Simulation summary

When ordered In0.4Ga0.6As0.8Sb0.2 (space group Cm, #8) is calculated with DFT (r2SCAN), the volume is 26 Å³/atom.
We ran PET-OMat-S (machine-learned potential) on Bi2Th (space group P4/nmm, #129) and found that its volume is 33 Å³/atom. In experiments on it, the volume is 31.27 Å³/atom (diffraction).
When Sc2AgNaTe2Se2 (space group P4/mmm, #123) is calculated with DFT (r2SCAN), the volume is 24 Å³/atom.
We ran PET-OMAD-S (machine-learned potential) on ordered PtGe0.5Si0.5 (space group Pmn21, #31) and found that its volume is 15 Å³/atom.
We ran MACE-MPA-0+D3(BJ) (machine-learned potential) on In3Sb3SeTe8 (space group Cm) and found that its volume is 30 Å³/atom.
When wulfenite (MoPbO4) is calculated with DFT (PBE), the volume is 16 Å³/atom. As measured, it has a volume of 14.88 Å³/atom (diffraction).
We ran DFT (PBE) on Cd4ZnHgSSe5 (space group P1) and found that its volume is 28 Å³/atom.
When Ga2NP (space group P3m1, #156) is calculated with DFT (PBE), the volume is 16 Å³/atom.
When GaAl5P2As4 (space group Cm, #8) is calculated with PET-OMat-S (machine-learned potential), the volume is 23 Å³/atom.
We ran Stillinger-Weber (force field) on Hg3Zn3S4Se2 (space group P1, #1) and found that its volume is 23 Å³/atom.
We ran GFN1-xTB (tight binding) on ordered Si0.5Sn0.5 (space group F-43m, #216) and found that its volume is 27 Å³/atom.
When beta-GaLiO2 is calculated with DFT (LDA), the volume is 10 Å³/atom. Measurements on GaLiO2 (Pna21) find a volume of 10.75 Å³/atom (diffraction).